DFT results

cubic TiO2 (Fm-3m, No. 225), under 6 GPa; PET-OMat-S (machine-learned potential); volume: 9.2 Å³/atom; vs experiment: TiO2 (P42/mnm) at ambient pressure: volume 10.41 Å³/atom (diffraction)
rhombohedral ScInB2S6 (R-3, No. 148); HSE06; calculated band gap: 2.20 eV
W2Ni (I4/mmm); PBEsol; energy of formation: 0.27 eV/atom
GeBi2SeTe3, sheet; PBE0@PBE (remark: doubtful); electron affinity: 4.55 eV
rock-salt CdTe; LDA; density of states within about 0.2 eV of the Fermi level: 0.431 states/eV per atom; mean Fermi velocity: 5.969 10⁵ m/s; shear modulus (Hill average): 26.70 GPa; Young's modulus (Hill average): 70.57 GPa; elastic constant C11: 130.1 GPa; elastic constant C12: 33.72 GPa; vs experiment: CdTe (F-43m): shear modulus 14 GPa (polycrystal, 298 K), Young's modulus 38.4 GPa
Rb2Ca2AsSb (P4mm); PBEsol (remark: without LO-TO splitting); top optical phonon: 208 cm-1
CuPt-ordered Ga2PAs; PBEsol; energy relative to the P-4m2 order: 1.714 meV/atom
trigonal ZnMgO2 (P3m1, No. 156); vdW-DF-cx; energy relative to the Cm structure: 1.98 meV/atom
orthorhombic Al5Cu4Ag3 (Cmm2, No. 35); SevenNet-0 (machine-learned potential); volume: 15.3 Å³/atom
trigonal Co5Ir5Ru2 (P3m1, No. 156); PET-OMat-S (machine-learned potential); volume: 13.1 Å³/atom
orthorhombic ZnMg5O6 (Cmmm, No. 65), under 4 GPa; PBEsol+D3(BJ); hole mass (harmonic mean over directions): 0.805 m_e
hexagonal TaBiTe4 (P-6m2, No. 187); rev-vdW-DF2 (remark: without LO-TO splitting); top optical phonon: 187 cm-1
orthorhombic GeSi3O8 (Cmmm, No. 65), (001)-plane biaxial strain: +1.6%; PBEsol; hole mass (harmonic mean over directions): 1.301 m_e; energy relative to the unstrained cell: 5.838 meV/atom; mean in-plane stress, positive in tension: 6.808 GPa
trigonal GaInCu2O4 (P-3m1, No. 164); PBE; elastic constant C33: 378.3 GPa; elastic constant C44: 23.33 GPa; Poisson's ratio (Hill average): 0.356; longitudinal speed of sound in a polycrystal: 5.551 km/s; transverse speed of sound in a polycrystal: 2.623 km/s; elastic Debye temperature: 376.3 K
tetragonal CdCu6Li (P4/mmm, No. 123); AM05 (remark: doubtful: it relaxed to a cell whose proportions differ from the given one's by over 8%; without LO-TO splitting); top optical phonon: 451 cm-1
beta-Sn-type InSb, (001)-plane biaxial strain: +1.6%; PBEsol; lattice constant a: 5.903 Å; lattice constant c: 3.147 Å; density: 7.166 g/cm³; mean distance to the nearest neighbour: 3.054 Å; shortest distance from In to its first shell of neighbours: 3.054 Å; longest distance from In to its first shell of neighbours: 3.147 Å; vs experiment: unstrained InSb (F-43m): density 5.775 g/cm³ (298 K)
ZnO, [1-100] axis strained by +2%, remaining dimensions unchanged; r²SCAN+D3(BJ)-ATM; mean electron mass: 0.19 m_e; vs experiment: unstrained ZnO (P63mc): electron mass 0.24 mₑ
hexagonal InNi2Ag3 (P-6m2, No. 187), (0001)-plane biaxial strain: +1%; PBEsol; volume: 15.5 Å³/atom
Ba3SrTa2O9 (P-3m1), +2% biaxial strain in the (11-20) plane; LDA; mean electron mass: 0.66 m_e
NbMoN2 (P-6); PBE; density of states within about 0.4 eV of the Fermi level: 0.528 states/eV per atom
rhombohedral W2VN3 (R32, No. 155), (0001) in-plane biaxial strain of +2.4%, no out-of-plane cell relaxation; LDA; density of states within about 0.4 eV of the Fermi level: 0.525 states/eV per atom; energy relative to the unstrained cell: 29.11 meV/atom; mean in-plane stress, positive in tension: 19.76 GPa
CrTaO4 (Pmn21), spins alternating (001) planes; r²SCANh; net moment: 0.00 μB/atom
tetragonal Li3AgH8N4 (I-4, No. 82); HSE06@PBE; calculated band gap: 3.22 eV
tetragonal AlCuTi2 (P4/mmm, No. 123); PET-OMat-S (machine-learned potential); energy of formation: -0.24 eV/atom
orthorhombic SnSi3C4 (Amm2, No. 38), uniaxially strained by -1.6% along [100]; PBEsol; mean electron mass: 0.29 m_e
hexagonal NiO (P63/mmc, No. 194); PBE; density of states within about 0.2 eV of the Fermi level: 1.112 states/eV per atom; mean Fermi velocity: 2.190 10⁵ m/s; spin polarisation near the Fermi level: -22.30 %; largest spin moment on one atom: 1.334 μB; vs experiment: NiO (rock salt, Fm-3m): ordered moment 2 μB (for Ni)
orthorhombic NiPtFeMn (Cmmm, No. 65), under 1.5 GPa; r2SCAN; density of states within about 0.2 eV of the Fermi level: 0.762 states/eV per atom; spin polarisation near the Fermi level: -6.18 %; largest spin moment on one atom: 2.960 μB
cubic GaN; LAK; volume: 11.8 Å³/atom; vs experiment: GaN (P63mc): volume 11.52 Å³/atom (diffraction)
B3 TiC; PET-OMAD-S (machine-learned potential); bulk modulus: 163 GPa; vs experiment: TiC (NaCl structure, Fm-3m): bulk modulus 242.2 GPa (from elastic constants)
orthorhombic tridymite (SiO2) (C2221, No. 20), [100] axis strained by +2.4%, remaining dimensions unchanged; PBE; static permittivity: 3.9; vs experiment: unstrained SiO2 (phase not stated): static permittivity 4 (298 K)
orthorhombic GaLiAsCl (I212121, No. 24), under 6 GPa; r2SCAN; mean electronic relative permittivity: 6.247
monoclinic SnSiO4 (C2, No. 5); MACE-MPA-0 (machine-learned potential); energy of formation: -2.21 eV/atom